BaAlGeH in P3m1, #156; DD-r2SCANH with spin-orbit coupling; excess of the least direct gap over the band gap by DD-r2SCANH: 0.46 eV
Sc6Ni5Al7 in P-6; PBE; formation energy: -0.62 eV/atom
Ga2SnS4 in P3m1; r2SCAN+rVV10; formation energy: -0.66 eV/atom
Y2ThS4 (yttrium thorium sulfide) in P4/mmm, #123; r²SCAN; bulk modulus: 93 GPa
RbAgHfTe3 (rubidium silver hafnium telluride) in P21/m, #11; PBE; net magnetic moment: 0.00 μB/atom
Rb2TiF6 (rubidium titanium fluoride) in P-3m1, #164; r²SCAN; shear modulus: 16 GPa; Young's modulus: 40 GPa
LiBH4 in P63mc, #186; r²SCAN; volume: 8.1 Å³/atom
As2O3 in P4122; r2SCAN+D4; formation energy: -1.12 eV/atom; vs observed: As2O3 (phase not stated): formation enthalpy = -157 kcal/mol (298 K)
TlHgOF in P21/m, #11; r2SCAN+rVV10; volume: 18.7 Å³/atom
Ni9RhIr2 in C2/m; r²SCAN; volume: 11.6 Å³/atom
Y2WO6 (yttrium tungsten oxide) in P212121, #19, non-spin-polarized; r²SCAN; volume: 13.4 Å³/atom; vs observed: Y2WO6 (P212121): volume = 12.98 Å³/atom (diffraction)
MgS in F-43m; r2SCAN+rVV10; volume: 22.5 Å³/atom; vs observed: MgS (Fm-3m): volume = 17.61 Å³/atom (diffraction)
NaPb2O4 in Fd-3m; r²SCAN; formation energy: -1.17 eV/atom
CsAgCl2 in Pa-3; r²SCAN; bulk modulus: 8 GPa
SiH3Br in Cmc21, #36; PBE+D3; volume: 17.0 Å³/atom
NaHgF4 (sodium mercury fluoride) in I-4m2, #119; HSE06; net magnetic moment: 0.00 μB/atom
CsInO2 in R-3m; r2SCANh; formation energy: -1.62 eV/atom
Ca2Eu3Br4F6 in I4mm, #107; r2SCAN+rVV10; formation energy: -3.50 eV/atom
La3Pt4Ge4 in Immm; r²SCAN; density: 10.50 g/cm³; energy above competing phases: 28 meV/atom; cohesive energy: 5.65 eV/atom; states at Fermi level: 0.60 per eV per atom
SiO(SO4) in I422, #97; r²SCAN; formation energy: -1.92 eV/atom
Co2F3 (cobalt fluoride) in R-3c, #167; r2SCAN+U; formation energy: -1.84 eV/atom
Ni6Fe2O9 (nickel iron oxide) in P-31m, #162; r2SCAN+U; volume: 9.7 Å³/atom
Ta5C4 (tantalum carbide) in P-3m1, #164; r2SCAN+rVV10; density: 14.71 g/cm³; cohesive energy: 8.78 eV/atom; states at Fermi level: 0.432 per eV per atom
La2BiH3 (lanthanum bismuth hydride) in C2/m, #12; HSE06; formation energy: -0.87 eV/atom
RbSr2ReO6 (rubidium strontium rhenium oxide) in P-1, #2; r²SCAN; calculated band gap: 2.29 eV
chalcopyrite ZnSnP2 in I-42d; r²SCAN; density: 4.52 g/cm³; energy above competing phases: -27 meV/atom; cohesive energy: 3.15 eV/atom; vs observed: density = 4.527 g/cm³ (chalcopyrite, X-ray)
YCrO4 (yttrium chromium oxide) in I41/amd, #141; PBEsol; density: 4.37 g/cm³; states at Fermi level: 0.77 per eV per atom
LaZrF7 in P21; r²SCAN; net magnetic moment: 0.00 μB/atom
TiFe4P12 in Im-3; r²SCAN; density: 4.66 g/cm³; energy above competing phases: 140 meV/atom; cohesive energy: 4.12 eV/atom; states at Fermi level: 0.25 per eV per atom
Yb2Be2Al2O7 in R-3m; PBE; volume: 14.7 Å³/atom
UVS3 in Pnma; r²SCAN; volume: 19.7 Å³/atom
LiCo3FeS5 (lithium cobalt iron sulfide) in P1, #1; r2SCANh; largest atomic moment: 3.71 μB; magnetisation: 0.06 T